| Compound | Space group | Theory | Cell volume per atom [Å^3/atom] | observed |
|---|---|---|---|---|
| PdPb2 | I4/mcm | LDA | 22.7 | volume = 22.95 Å³/atom (diffraction) |
| rock salt LiCl | - | PBE+D3 | 16.7 | volume = 17.00 Å³/atom (diffraction) |
| InGaSc4N6 (indium gallium scandium nitride) | Cm, no. 8 | PBEsol | 13.1 | - |
| TiNbO4 (titanium niobium oxide) | Cmmm, no. 65 | PET-MAD-S 1.6 (machine-learned potential) | 11.1 | - |